First-principles data

BeSi₄O₉ (space group P4₂) was studied in HSE, where its computed bandgap equals 7.2 eV.
a RuHfLa₂O₆(001) slab (space group P2₁/c) was studied in r²SCAN, where its E_surf equals 1.4 J m-2.
Within r²SCAN, the (102) surface of BaTiN2 (space group Pbca) (remark: perhaps lowered by a distortion) is found to have an E_surf of 1.3 J m-2.
Within r²SCAN+rVV10, Ta₄Sr₃O₁₃ (space group P2₁) is found to have an enthalpy of formation of -3.3 eV per atom.
NbRu₂Ge (space group I4/mmm) was studied in r²SCAN-L, where its magnetization M equals 0.0 Bohr magnetons per atom.
Within r²SCAN, the (0001) surface of SrBiSbO6 (space group P312) is found to have an E_surf of 0.8 J m-2.
Within r²SCAN, the (311) surface of Co3Si (space group Fm-3m) is found to have an E_surf of 2.4 J m-2.
CsSc2PaS4 (space group P-6m2) was studied in r²SCAN, where its ρ equals 5.35 g cm⁻³, its cohesive energy Ec equals 5.28 eV per atom and its N(EF) equals 0.493 per eV per atom.
scheelite-type ZnSrF₄ was studied in r²SCAN, where its elastic shear modulus equals 20 GPa and its tensile modulus equals 55 GPa.
Within r²SCAN, AlVNb₁₃B₃₀ (space group P6̄m2) is found to have an elastic shear modulus of 203 GPa and a tensile modulus of 492 GPa.
Within HSE, PaAlO₄ (space group I4₁/amd) is found to have a computed bandgap of 4.6 eV.
a WSi₂N₄(0001) slab (space group P6₃/mmc) was studied in r²SCAN+rVV10, where its ionization potential (IP) equals 5.2 eV.
BiAgOS (space group P4/nmm) was studied in HSE, where its computed Eg^dir equals 1.70 eV.
Within r²SCAN, BiAl(AsO3)(BO3) (space group P1) is found to have an enthalpy of formation of -2.1 eV per atom.
Sc₆SeO₁₂ (space group R3̄) was studied in r²SCAN, where its enthalpy of formation equals -3.2 eV per atom.
Within r²SCAN, the (010) surface of Cu2ZnGeSe2S2 (space group Pmn21) is found to have an E_surf of 0.2 J m-2.
germanium telluride (GeTe) (space group Pca2₁) was studied in r²SCAN+D4, where its elastic shear modulus equals 9 GPa and its tensile modulus equals 23 GPa. Experiment gives GeTe (R3m) a shear modulus of 20 GPa (resonant ultrasound spectroscopy at room temperature) and a Young's modulus of 50.9 GPa (resonant ultrasound spectroscopy at room temperature).
Within HSE06+D3, Cu₃Li₅Cs₈Te₈ (space group P6̄m2) is found to have a computed Eg^dir of 2.15 eV, a computed band gap with SOC of 1.97 eV, a ρ of 4.79 g cm⁻³ and an energy relative to competing phases of 60 meV atom⁻¹.
W4Mo (space group I4/mmm) was studied in r²SCAN, where its elastic shear modulus equals 154 GPa and its tensile modulus equals 398 GPa.
Within rev-vdW-DF2, Ga₈SbBr₈Cl₇ (space group P1) is found to have a magnetization M of 0.0 Bohr magnetons per atom.
Within HSE06+D3, uranium oxytetrafluoride (UOF₄) (space group Cmc2₁) is found to have a magnetization M of 0.0 Bohr magnetons per atom.
Within r²SCAN, calcite-type cadmium carbonate is found to have a cell volume per atom of 11 Å3/atom. In experiments on CdCO3 (R-3c), the volume is 11.39 Å³/atom (diffraction).
La4FeIr5 (space group C2/m) was studied in r²SCAN, where its average surface energy γ_avg of the Wulff particle equals 1.28 J m-2, its fractional area of the dominant set of symmetry-equivalent faces on the Wulff polyhedron equals 15 %, its flatness of the minimum-surface-energy crystal shape equals 1.18, its elongation of the equilibrium morphology equals 1, its Wulff shape sphericity Ψ equals 0.96 and its formation energy E_f of 5 nm NPs equals -0.456 eV per atom.
Hf₂Pb₃O₁₀ (space group Pbcn) (gap: G0W0, wavelength: 589, thickness: 500) was studied in r²SCAN with independent particles and G0W0's gap, where absorption reaches 1 per μm, where its absorption onset (α = 1 μm⁻¹) equals 1.87 eV.